Computed values

| compound | symmetry | case | method | result | lab value |
|---|---|---|---|---|---|
| NiPt₃GeSi₃ | Pm, #6 | - | DFT-PBEsol | unit-cell edge length a 5.490 Å; lattice parameter b 3.567 Å; c-axis lattice parameter 5.906 Å; crystal density 11.50 g/cm3; average nearest-neighbor distance 2.380 Å; lattice angle β of the conventional cell 90.06 degrees | - |
| Sn₂TiSe₆ | R-3, #148 | - | rev-vdW-DF2 | unit-cell edge length a 6.641 Å; c-axis lattice parameter 17.46 Å; crystal density 5.672 g/cm3; average nearest-neighbor distance 2.628 Å | - |
| Rh₆MgP₄ | P-6m2, #187 | -1% biaxial strain in the (0001) plane | DFT-r2SCAN | unit-cell edge length a 6.956 Å; c-axis lattice parameter 3.576 Å; crystal density 8.484 g/cm3; average nearest-neighbor distance 2.383 Å; distance from magnesium to the closest atom in its first coordination shell 2.870 Å; longest Mg bond length in the first coordination shell 2.930 Å | unstrained Rh6MgP4 (P-6m2): a = 7.029, c = 3.519 Å (X-ray diffraction) |
| WNb2C3 | P-3m1 | - | DFT-PBE | unit-cell edge length a 3.145 Å; c-axis lattice parameter 7.696 Å; crystal density 10.22 g/cm3; average nearest-neighbor distance 2.212 Å; distance from tungsten to the closest atom in its first coordination shell 2.194 Å; longest W bond length in the first coordination shell 2.194 Å | - |
| Si₅C₃ | P-43m, #215 | - | DFT-PBE | unit-cell edge length a 4.667 Å; crystal density 2.883 g/cm3; average nearest-neighbor distance 1.999 Å | - |
| nevskite (bismuth monoselenide) | - | -0.5% biaxial strain in the (0001) plane | r2SCAN+D3(BJ) | unit-cell edge length a 4.193 Å; c-axis lattice parameter 23.53 Å; crystal density 8.007 g/cm3; average nearest-neighbor distance 2.919 Å; distance from selenium to the closest atom in its first coordination shell 2.855 Å; longest Se bond length in the first coordination shell 3.091 Å | unstrained BiSe (P-3m1): a = 5.99 Å (298 K); unstrained BiSe (hexagonal, P-3m1): density 8.4 g/cm³ |
| CsTlCl₃ (cesium thallium trichloride) | Fm-3m, #225 | - | DFT-r2SCAN | unit-cell edge length a 11.16 Å; crystal density 4.240 g/cm3; average nearest-neighbor distance 2.912 Å; distance from cesium to the closest atom in its first coordination shell 3.950 Å; longest Cs bond length in the first coordination shell 3.950 Å | - |
| Al₃B₅N₈ | Cm, #8 | +1% uniaxial strain along [100] | DFT-r2SCAN | unit-cell edge length a 9.772 Å; lattice parameter b 5.500 Å; c-axis lattice parameter 4.828 Å; crystal density 3.382 g/cm3; average nearest-neighbor distance 1.641 Å; distance from boron to the closest atom in its first coordination shell 1.571 Å | - |
| Ga₂InScO₆ | P3m1, #156 | -0.5% biaxial strain in the (0001) plane | DFT-PBEsol | unit-cell edge length a 3.298 Å; c-axis lattice parameter 12.20 Å; crystal density 5.709 g/cm3; average nearest-neighbor distance 2.011 Å; distance from scandium to the closest atom in its first coordination shell 1.904 Å; longest Sc bond length in the first coordination shell 2.133 Å | - |
| Al₂Ga₂InAs₅ | Cm, #8 | +1% biaxial strain in the (001) plane | DFT-r2SCAN | unit-cell edge length a 13.61 Å; lattice parameter b 4.109 Å; c-axis lattice parameter 9.968 Å; crystal density 4.699 g/cm3; average nearest-neighbor distance 2.478 Å; distance from gallium to the closest atom in its first coordination shell 2.451 Å | - |
| Sb2Se3 | Pnma | -3% uniaxial strain along [001] | PBE+D3(BJ) | unit-cell edge length a 11.81 Å; lattice parameter b 4.024 Å; c-axis lattice parameter 10.97 Å; crystal density 6.118 g/cm3; average nearest-neighbor distance 2.701 Å; distance from selenium to the closest atom in its first coordination shell 2.652 Å | Sb2Se3 (Pnma): a = 11.788, b = 3.979, c = 11.635 Å (300 K, powder XRD, on the paper's own axes); unstrained Sb2Se3 (Pnma): density 5.848 g/cm³ |
| MgDy | Pm-3m | - | DFT-PBEsol | unit-cell edge length a 3.771 Å; crystal density 5.785 g/cm3; average nearest-neighbor distance 3.266 Å | a = 3.759 Å (powder, diffraction) |
| WS₂ (tungsten disulfide) | P6₃/mmc, #194 | +2% biaxial strain in the (0001) plane | PBE+D3(BJ) | unit-cell edge length a 3.217 Å; c-axis lattice parameter 12.05 Å; crystal density 7.624 g/cm3; average nearest-neighbor distance 2.421 Å; distance from tungsten to the closest atom in its first coordination shell 2.421 Å; longest W bond length in the first coordination shell 2.421 Å | unstrained WS2 (2H, P63/mmc): a = 3.153, c = 12.323 Å (X-ray diffraction); unstrained WS2 (P63/mmc): density 7.73 g/cm³ |
| alpha-LiH₂N | I-4, #82 | at 4 GPa | DFT-PBEsol | unit-cell edge length a 4.693 Å; c-axis lattice parameter 9.954 Å; crystal density 1.391 g/cm3; average nearest-neighbor distance 1.278 Å; distance from nitrogen to the closest atom in its first coordination shell 1.030 Å; longest N bond length in the first coordination shell 1.032 Å | LiH2N (I-4) at ambient pressure: density 1.18 g/cm³ (given as specific gravity); LiH2N (tetragonal, I-4) at ambient pressure: a = 5.016, c = 10.22 Å |
| Al₂NiTa | I4/mmm, #139 | at 3 GPa | DFT-PBEsol | unit-cell edge length a 3.829 Å; c-axis lattice parameter 7.748 Å; crystal density 8.582 g/cm3; average nearest-neighbor distance 2.708 Å; distance from nickel to the closest atom in its first coordination shell 2.708 Å; longest Ni bond length in the first coordination shell 2.724 Å | - |
| MgSnN2 | R-3m | - | DFT-PBEsol | unit-cell edge length a 3.168 Å; c-axis lattice parameter 15.48 Å; crystal density 6.330 g/cm3; average nearest-neighbor distance 2.226 Å | - |
| W₄SeS₇ | Cm, #8 | -2.4% biaxial strain in the (100) plane | PBE+D3(BJ) | unit-cell edge length a 25.23 Å; lattice parameter b 3.092 Å; c-axis lattice parameter 5.353 Å; crystal density 8.452 g/cm3; average nearest-neighbor distance 2.403 Å; distance from tungsten to the closest atom in its first coordination shell 2.389 Å | - |
| SnGe | Cm, #8 | - | DFT-r2SCAN | unit-cell edge length a 22.62 Å; lattice parameter b 4.340 Å; c-axis lattice parameter 7.502 Å; crystal density 5.482 g/cm3; average nearest-neighbor distance 2.603 Å; lattice angle β of the conventional cell 109.3 degrees | - |
| Pb₂Si₆CGe₇ | P3m1, #156 | - | DFT-PBEsol | unit-cell edge length a 3.905 Å; c-axis lattice parameter 26.47 Å; crystal density 5.241 g/cm3; average nearest-neighbor distance 2.352 Å; distance from carbon to the closest atom in its first coordination shell 1.901 Å; longest C bond length in the first coordination shell 1.901 Å | - |
| NiPtGeSi | P2₁/m, #11 | - | DFT-PBE | unit-cell edge length a 5.379 Å; lattice parameter b 3.576 Å; c-axis lattice parameter 6.090 Å; crystal density 10.05 g/cm3; average nearest-neighbor distance 2.386 Å; lattice angle β of the conventional cell 90.05 degrees | - |
| Ni₄EuC | P6/mmm, #191 | - | PBE+U | unit-cell edge length a 5.139 Å; c-axis lattice parameter 6.696 Å | - |
| GdCo2Si2 | I4/mmm | - | DFT-PBE | unit-cell edge length a 3.895 Å; c-axis lattice parameter 9.809 Å; crystal density 7.394 g/cm3; average nearest-neighbor distance 2.429 Å; distance from gadolinium to the closest atom in its first coordination shell 3.032 Å; longest Gd bond length in the first coordination shell 3.131 Å | a = 3.911, c = 9.803 Å (tetragonal ThCr2Si2 type, powder X-ray diffraction) |
| NbAs₂ (niobium diarsenide) | C2/m, #12 | started as C2/m | DFT-PBEsol | unit-cell edge length a 9.335 Å; lattice parameter b 3.361 Å; c-axis lattice parameter 7.769 Å; crystal density 7.592 g/cm3; average nearest-neighbor distance 2.597 Å; lattice angle β of the conventional cell 119.4 degrees | a = 9.354, b = 3.381, c = 7.799 Å (on the paper's own axes), density 7.41 g/cm³ (monoclinic) |
| FeBi2Se4 | - | sheet | DFT (LDA) | unit-cell edge length a 3.927 Å; average nearest-neighbor distance 2.711 Å; distance between the outermost atomic planes 9.891 Å; distance from iron to the closest atom in its first coordination shell 2.605 Å; longest Fe bond length in the first coordination shell 2.605 Å | - |
| WV₄TaC₆ | P-6, #174 | -0.8% biaxial strain in the (0001) plane | DFT-r2SCAN | unit-cell edge length a 4.970 Å; c-axis lattice parameter 5.469 Å; crystal density 9.093 g/cm3; average nearest-neighbor distance 2.131 Å; distance from tungsten to the closest atom in its first coordination shell 2.133 Å; longest W bond length in the first coordination shell 2.133 Å | - |
| Au₅HCl₄ | I4/mmm, #139 | at 1.5 GPa | r2SCAN+D3(BJ) | unit-cell edge length a 10.45 Å; c-axis lattice parameter 4.047 Å; crystal density 8.483 g/cm3; average nearest-neighbor distance 2.181 Å; distance from chlorine to the closest atom in its first coordination shell 2.425 Å; longest Cl bond length in the first coordination shell 2.425 Å | - |
| ReMo₂S₅Se | - | nanosheet, -1% uniaxial strain along a shortest lattice vector | DFT-PBEsol | unit-cell edge length a 3.112 Å; lattice parameter b 16.69 Å; average nearest-neighbor distance 2.383 Å; distance between the outermost atomic planes 3.251 Å; distance from rhenium to the closest atom in its first coordination shell 2.348 Å; longest Re bond length in the first coordination shell 2.520 Å | - |
| CrScBC | Pmmn, #59 | - | DFT-PBE | unit-cell edge length a 3.277 Å; lattice parameter b 9.367 Å; c-axis lattice parameter 5.680 Å | - |
| MgCdTe2 | R3m | - | DFT-PBEsol | unit-cell edge length a 4.578 Å; c-axis lattice parameter 22.34 Å; crystal density 4.814 g/cm3; average nearest-neighbor distance 2.794 Å; minimum distance from Cd to any other atom 2.812 Å | - |
| Ag₃KSe₂ | C2/m, #12 | +1.6% biaxial strain in the (010) plane | DFT-PBEsol | unit-cell edge length a 16.54 Å; lattice parameter b 4.250 Å; c-axis lattice parameter 8.857 Å; crystal density 6.116 g/cm3; average nearest-neighbor distance 2.739 Å; distance from selenium to the closest atom in its first coordination shell 2.589 Å | Ag3KSe2 (C2/m): a = 16.61, b = 4.384, c = 8.759 Å (crystal structure determination, on the paper's own axes) |
| Ni₂PrC₂ | Fddd, #70 | - | DFT-PBE | unit-cell edge length a 5.881 Å; lattice parameter b 9.014 Å; c-axis lattice parameter 9.203 Å | - |
| BaZnOS (barium zinc oxysulfide) | Cmcm, #63 | - | DFT-r2SCAN | unit-cell edge length a 3.954 Å; lattice parameter b 12.90 Å; c-axis lattice parameter 6.124 Å; crystal density 5.331 g/cm3; average nearest-neighbor distance 2.285 Å; distance from sulfur to the closest atom in its first coordination shell 2.325 Å | a = 3.962, b = 12.854, c = 6.117 Å (240 K, diffraction, on the paper's own axes) |